{"compound": "titania (TiO2)", "space_group": "Pnma, No. 62", "system": "+2.25% shear, axes [100] and [001]", "method": "r²SCAN", "computed electronic band gap [eV]": 3.55, "measured": "unstrained TiO2 (tetragonal): band gap = 3.05 eV"}
{"compound": "titanium vanadium silicide TiVSi4", "space_group": "Amm2, No. 38", "system": "(010) biaxial strain, ε = +2.4%", "method": "GGA-PBEsol", "mean atomic volume [Å³/atom]": 13.7}
{"compound": "KO3Br", "space_group": "R3m, No. 160", "method": "HSE06@PBE", "computed min. direct gap [eV]": 4.862}
{"compound": "cadmium mercury bismuth chloride CdHgBiCl", "space_group": "P3m1, No. 156", "system": "at a pressure of 0.5 GPa", "method": "GGA-PBE", "electronic DOS in a window of about ±0.2 eV centered on the Fermi energy [states/eV per atom]": 0.261}
{"compound": "Ti3Cr9Si4", "space_group": "Pm", "method": "GGA-PBE", "mean atomic volume [Å³/atom]": 12.3}
{"compound": "Bi3SbTe6", "space_group": "R3m, No. 160", "system": "(0001) biaxial strain, ε = -1.6%", "method": "SevenNet-0+D3(BJ) (machine-learned potential)", "mean atomic volume [Å³/atom]": 32.6}
{"compound": "beta-cristobalite silicon dioxide", "space_group": "Fd-3m, No. 227", "method": "WC", "computed electronic band gap [eV]": 5.54, "measured": "SiO2 (phase not stated): band gap = 9.0 eV (300 K)"}
{"compound": "GeSc2SeTe3", "system": "sheet, -0.5% biaxial strain in its plane", "method": "GGA-PBE", "remark": "doubtful", "ionization potential (IP) [eV]": 4.63}
{"compound": "indium gallium arsenide In2Ga5As7", "space_group": "P1, No. 1", "system": "(100) biaxial strain, ε = -2.4%", "method": "r²SCAN", "largest As–ligand distance in the first coordination shell [Å]": 2.622, "out-of-plane strain ε⊥ for the (100) orientation [%]": 1.548}
{"compound": "FeB-type YNi", "system": "(001) biaxial strain, ε = -1.6%", "method": "GGA-PBEsol", "largest Y–ligand distance in the first coordination shell [Å]": 2.975, "out-of-plane strain ε⊥ for the (001) orientation [%]": 2.061}
{"compound": "Mn3Sn intermetallic", "space_group": "P63/mmc, No. 194", "method": "LAK", "maximum local spin moment [μB]": 3.129, "measured": "ordered moment = 3 μB (for Mn, by neutron diffraction)"}
{"compound": "cubic rubidium zinc fluoride", "system": "(111) biaxial strain, ε = +0.5%", "method": "WC+SOC", "CBM effective mass [m₀]": 0.41}
{"compound": "Ti3NbSi2Ge2", "space_group": "Pmmm, No. 47", "system": "at a pressure of 16 GPa", "method": "GGA-PBE", "electronic DOS in a window of about ±0.2 eV centered on the Fermi energy [states/eV per atom]": 0.577}
{"compound": "yttrium indium iron oxide YInFe2O6", "space_group": "R32, No. 155", "method": "GGA-PBEsol", "electronic DOS in a window of about ±0.2 eV centered on the Fermi energy [states/eV per atom]": 0.612, "electron spin polarization in an energy window around EF [%]": -55.50, "maximum local spin moment [μB]": 2.438}
{"compound": "niobium tantalum phosphide NbTa3P4", "space_group": "Pm, No. 6", "system": "ε_[100] = -1.2%, uniaxial", "method": "GGA-PBEsol", "electronic DOS in a window of about ±0.2 eV centered on the Fermi energy [states/eV per atom]": 0.319, "E_strained − E_unstrained [meV/atom]": 1.323, "tension-positive uniaxial stress [GPa]": -2.319}
{"compound": "lutetium manganese germanide LuMnGe2", "space_group": "Cmmm, No. 65", "method": "GGA-PBE", "magnetic moment per atom [μ_B/atom]": 0.29}
{"compound": "K2ClF", "space_group": "P4/mmm, No. 123", "method": "GGA-PBE", "polycrystalline shear modulus in the Voigt-Reuss-Hill approximation [GPa]": 11.43, "Hill-averaged Young's modulus [GPa]": 28.80, "C11 [GPa]": 34.61, "C12 [GPa]": 17.08, "C13 [GPa]": 8.13}
{"compound": "Li4ZrCO6", "space_group": "C2", "system": "on the lattice of Li4TiCO6", "method": "PBE0", "computed electronic band gap [eV]": 6.91}
{"compound": "hafnium niobium nitride HfNbN2", "space_group": "P-6m2, No. 187", "method": "GGA-PBE", "ρ_calc [g/cc]": 9.472, "⟨dNN⟩ [Å]": 2.134, "unit-cell parameter a [Å]": 3.697, "unit-cell edge length c [Å]": 4.436, "mean Nb-site bond distance (CN = 5) [Å]": 2.168}
{"compound": "hexagonal perovskite rubidium nickel chloride", "system": "(0001) biaxial strain, ε = -1.5%", "method": "GGA-PBE", "remark": "without LO-TO splitting", "highest optical phonon frequency at Γ [cm⁻¹]": 272}
{"compound": "ilmenite-type magnesium metagermanate", "space_group": "R-3, No. 148", "system": "ε_[11-20] = +1.5%, uniaxial", "method": "GGA-PBE", "CBM effective mass [m₀]": 0.35}
{"compound": "platinum cobalt germanide Pt4Co2Ge3", "space_group": "Amm2, No. 38", "method": "GGA-PBE", "electronic DOS in a window of about ±0.2 eV centered on the Fermi energy [states/eV per atom]": 0.656, "electron spin polarization in an energy window around EF [%]": -42.47, "maximum local spin moment [μB]": 0.794}
{"compound": "cobalt titanium tungsten oxide Co2TiWO8", "space_group": "Amm2, No. 38", "method": "GGA-PBEsol", "remark": "not the ground state", "magnetic moment per atom [μ_B/atom]": 0.64}
{"compound": "In3GaTe2S2", "space_group": "P3m1, No. 156", "system": "(0001) biaxial strain, ε = +1.5%", "method": "optB88-vdW", "mean atomic volume [Å³/atom]": 31.4}
{"compound": "InZrCN", "space_group": "P4/mmm, No. 123", "method": "GGA-PBE", "heat of formation [eV per atom]": -0.11}
{"compound": "WS2", "space_group": "P63/mmc", "system": "+3% biaxial strain in the (0001) plane", "method": "GFN1-xTB (tight binding)", "computed min. direct gap [eV]": 1.692, "measured": "WS2 (P63/mmc): smallest direct gap = 1.97 eV (roughly, as the A exciton's energy, at an unstated temperature, by spectroscopic ellipsometry, on exfoliated multilayer flakes)"}
{"compound": "rutile niobium dioxide", "method": "GGA-PBEsol", "unit-cell parameter a [Å]": 4.923, "unit-cell edge length c [Å]": 2.887, "ρ_calc [g/cc]": 5.929, "⟨dNN⟩ [Å]": 2.013, "measured": "a = 4.84 Å (rutile), density = 5.9 g/cm³ (rutile type)"}
{"compound": "lanthanum ruthenium bismuth oxide LaRu2BiO6", "space_group": "R32, No. 155", "method": "revTPSS", "computed electronic band gap [eV]": 0.00}
{"compound": "Mo2S3Se", "system": "sheet", "method": "GGA-PBEsol", "unit-cell parameter a [Å]": 3.172, "lattice parameter b [Å]": 5.488, "⟨dNN⟩ [Å]": 2.409, "thickness t measured between outermost atomic centres [Å]": 3.272}
{"compound": "Si8C7Ge", "space_group": "Pm, No. 6", "system": "(001) biaxial strain, ε = +1%", "method": "GGA-PBE", "largest Ge–ligand distance in the first coordination shell [Å]": 2.262, "out-of-plane strain ε⊥ for the (001) orientation [%]": -0.291}
{"compound": "chromium aluminum fluoride CrAlF5", "space_group": "Immm, No. 71", "method": "DFT-LDA", "mean atomic volume [Å³/atom]": 11.4}
{"compound": "InTe", "system": "sheet", "method": "DFT-LDA", "lowest optical phonon frequency at Γ (imaginary shown as negative) [cm⁻¹]": 32.51}